Q: What does PBE give for ordered Ga0.5Al0.5P (No. 115)?
A: The volume is 21 Å³ per atom.

Q: What does r2SCAN give for Pt2InBi (No. 31)?
A: The density of states within about 0.2 eV of the Fermi level is 0.455 states/eV per atom.

In the lab, WO3 (P21/c) shows a bulk modulus of 27 GPa.
Q: What does PBEsol give for ReO3-type WO3?
A: The bulk modulus is 247 GPa.

In the lab, PtS2 (P-3m1) shows a highest zone-centre phonon of 343 cm⁻¹ (film, Raman).
Task: estimate the LDA result for PtS2 (No. 164) (remark: without LO-TO splitting).
Answer: highest zone-center phonon frequency 353 cm⁻¹

Task: estimate the SevenNet-0 (machine-learned potential) result for PbSn3Ge4 (No. 38).
Answer: volume 31 Å³ per atom

Task: estimate the PET-OMat-S (machine-learned potential) result for tetragonal perovskite PbTiO3 (+1% biaxial strain in the (001) plane).
Answer: energy relative to the unstrained cell 1.407 meV/atom and mean in-plane stress, positive in tension 1.632 GPa

Task: estimate the PBEsol result for Pt2Si (No. 194) (at 16 GPa).
Answer: density of states within about 0.2 eV of the Fermi level 0.480 states/eV per atom

Task: estimate the PBE+U result for Rb2CoC2O6 (No. 43).
Answer: formation energy -1.9 eV per atom

Task: estimate the PBE result for Mg2ZrTiO6 (No. 123).
Answer: density 3.747 g/cm³, mean distance to the nearest neighbour 2.120 Å, lattice constant a 5.604 Å, lattice constant c 4.004 Å and mean distance from the Mg site to its 12 nearest neighbours 2.812 Å

Task: estimate the LDA result for ZrTi3Si4 (Pmm2) (remark: doubtful: it includes the strain energy of another functional's geometry).
Answer: formation energy -0.6 eV per atom

As measured, SrRuO3 (perovskite, Pnma) at ambient pressure has an ordered moment of 1.4 μB (for Ru, neutron diffraction).
Task: estimate the PBEsol result for cubic SrRuO3 (at 2.5 GPa).
Answer: density of states within about 0.2 eV of the Fermi level 0.608 states/eV per atom, spin polarisation near the Fermi level 9.47 % and largest spin moment on one atom 0.905 μB

Task: estimate the SevenNet-l3i5 (machine-learned potential) result for ScTaO4 (No. 65).
Answer: shear modulus (Hill average) 87.81 GPa, Young's modulus (Hill average) 228.9 GPa, Poisson's ratio (Hill average) 0.303, longitudinal speed of sound in a polycrystal 6.876 km/s, transverse speed of sound in a polycrystal 3.655 km/s and elastic Debye temperature 528.1 K

Task: estimate the PBE result for Li2TaNbO6 (R3) (-2% biaxial strain in the (0001) plane) (remark: doubtful).
Answer: mean electron effective mass 1.48 electron masses

Task: estimate the PBEsol result for NaMoSe3 (Pm-3m) (remark: doubtful: it includes the strain energy of another functional's geometry).
Answer: formation energy -0.3 eV per atom

Q: What does revPBE give for a two-dimensional crystal of SrHfTe6 (+2% biaxial strain in its plane)?
A: The calculated band gap is 0.0 eV.

Q: What does AM05 give for TaWCo6 (No. 187) (remark: doubtful: it includes the strain energy of another functional's geometry)?
A: The formation energy is -0.2 eV per atom.

Task: estimate the SevenNet-l3i5 (machine-learned potential) result for Pd2NiGe2Si (No. 115) (-2.4% biaxial strain in the (001) plane).
Answer: volume 15 Å³ per atom

Task: estimate the PBEsol result for ordered Ga0.5Al0.5N (No. 156) (+2% biaxial strain in the (0001) plane) (remark: without LO-TO splitting).
Answer: highest zone-center phonon frequency 684 cm⁻¹

Task: estimate the LAK result for BaNiF4 (Cmc21) (remark: doubtful).
Answer: mean electron effective mass 1.92 electron masses

Task: estimate the r2SCAN result for TaReSi (Ima2) (+1% biaxial strain in the (100) plane) (remark: doubtful: a label or description may not fit the structure that was computed).
Answer: longest distance from Re to its first shell of neighbours 3.026 Å

Task: estimate the PBEsol result for a two-dimensional crystal of BiSbS3.
Answer: electron affinity 5.1 eV

Q: What does r2SCAN+rVV10 give for PtSeTe (P3m1)?
A: The volume is 23 Å³ per atom.

Q: What does PBE give for ScGa2AlO6 (No. 146) (remark: doubtful)?
A: The hole mass (harmonic mean over directions) is 2.098 m_e.

Q: What does PBE give for SnWO5 (No. 6) (+2.25% biaxial strain in the (010) plane) (remark: doubtful)?
A: The hole mass (harmonic mean over directions) is 2.084 m_e.